Calculated properties

According to r2SCAN, tetragonal Hf2NbTiO8 [P-42m, no. 111] (+1.6% uniaxial strain parallel to [001]) has a calculated E_gap of 0.5 eV.
At the PBEsol level, ZrTiO4 [P-4m2] (at 10 GPa) shows a calculated E_gap of 2.4 eV. In the lab, ZrTiO4 (alloy, Pbcn) at ambient pressure shows a band gap of 3.65 eV (diffuse reflectance at room temperature).
At the HSE06@PBE level, orthorhombic Ga3AlB2N6 [Amm2, no. 38] (at 0.5 gigapascals) shows a calculated E_gap of 3.3 eV.
According to GLLB-SC, tetragonal calcium titanium oxide (-3% uniaxial strain parallel to [110]) has a calculated E_gap of 4.4 eV. In the lab, unstrained CaTiO3 (Pnma) shows a band gap of 3.4 eV (single crystal).
According to AM05, TiWC2 [R-3m] (on the lattice of ZrWC2) has a calculated E_gap of 0.0 eV.
According to WC, Co3Cu [Cmmm] has a calculated E_gap of 0.0 eV.
At the HSE06@PBE level, LiAsSe2 [Cc] shows a calculated E_gap of 1.2 eV. As measured, it has a band gap of 1.11 eV (powder).
According to PBE0, tetragonal ScPb2SbO6 [P4/mmm, no. 123] (ordering with P4/mmm symmetry, 33% of pairs unlike) has a calculated E_gap of 3.5 eV.
At the HSE06@PBE level, monoclinic Sn3PtS6Se2 [Cm, no. 8] (at 1 gigapascals) shows a calculated E_gap of 1.4 eV.
According to rev-vdW-DF2, rhombohedral PbSnS2 [R3m, no. 160] (keeping the CdSnS2 lattice) has a calculated E_gap of 0.0 eV. When unstrained PbSnS2 (Pnma) is measured, the optical gap is 1.05 eV.
At the HSE06@PBE level, CuPt-ordered InAlP2 [R3m] shows a calculated E_gap of 2.1 eV. Measurements on Al0.5In0.5P (alloy, F-43m) find a smallest direct gap of 2.69 eV (film, 5 K).
At the PW91 level, orthorhombic IrCu3Al8 [C222, no. 21] (+3% (001) biaxial strain) shows a calculated E_gap of 0.0 eV.
At the HSE06 level, half-Heusler ScPtSb [F-43m, no. 216] shows a calculated E_gap of 0.9 eV.
According to PBEsol, orthorhombic Si3Ge2C3 [Cmm2, no. 35] (+0.75% (001) biaxial strain) (remark: doubtful: the gap is so narrow that the bands may be crossed or inverted) has a calculated E_gap of 0.0 eV.
According to GW (G₀W₀@PBE), zinc-blende ZnSe [F-43m, no. 216] has a calculated E_gap of 2.1 eV. Measurements on ZnSe (F-43m) find a band gap of 2.7 eV (zincblende, 298 K).
At the HSE06 level, gray selenium shows a calculated E_gap of 1.6 eV. Experiment gives it a band gap of 1.74 eV (hexagonal, 300 K).
At the r2SCAN level, trigonal NbW2CN2 [P3m1, no. 156] shows a calculated E_gap of 0.0 eV.
At the HSE06@PBE level, TlAsO4 [I-4] shows a calculated E_gap of 3.0 eV.
At the HSE06@PBE level, monoclinic SnSi2O6 [C2, no. 5] shows a calculated E_gap of 5.3 eV.
According to r2SCAN, tetragonal BaPd2Bi2 [P4/mmm, no. 123] has a calculated E_gap of 0.0 eV.
At the HSE03 level, hexagonal Co3Zn2O8 [P63mc, no. 186] (+1% (0001) biaxial strain) shows a calculated E_gap of 1.5 eV.
According to HSE03, CoNiTi2O6 [R3] (+3.6% uniaxial strain along [0001], other dimensions held) (remark: not the ground state) has a calculated E_gap of 3.4 eV.
At the GW (G₀W₀@PBE) level, cubic sodium arsenide [Fm-3m, no. 225] (-0.5% uniaxial strain parallel to [110]) shows a calculated E_gap of 0.7 eV.
At the PBEsol level, NiAs-type manganese(II) selenide [P63/mmc, no. 194] (+0.5% uniaxial strain parallel to [1-100]) shows a calculated E_gap of 0.0 eV. In experiments on unstrained MnSe (NaCl type, Fm-3m), the band gap is 2.5 eV.
At the LDA (VWN) level, H-phase Ti2AlC (at 12 gigapascals) shows a calculated E_gap of 0.0 eV. Measurements on Ti2AlC (MAX phase, P63/mmc) at ambient pressure find a band gap of 0 eV (a metal, no gap).
At the HSE06@PBE level, tetragonal RbNaMgF4 [P4/mmm, no. 123] shows a calculated E_gap of 7.2 eV.
At the SCAN level, monoclinic Ba4InNbO8 [C2/m, no. 12] shows a calculated E_gap of 2.8 eV.
According to HSE06, rhombohedral YBiAl2O6 [R32, no. 155] (keeping the LaBiAl2O6 lattice) has a calculated E_gap of 3.6 eV.
According to HSE06@PBE, monoclinic GaAlB2N4 [Cm, no. 8] (-3% (100) biaxial strain) has a calculated E_gap of 5.4 eV.
According to GW (G₀W₀@PBE), SrHF [F-43m] (-0.75% biaxial strain in the (001) plane) has a calculated E_gap of 7.4 eV.
At the PBE level, trigonal Ag7In3 [P3m1, no. 156] (-1.6% uniaxial strain parallel to [0001]) shows a calculated E_gap of 0.0 eV.
According to r2SCAN, orthorhombic HfTiCu2Ge2 [Cmcm, no. 63] has a calculated E_gap of 0.0 eV.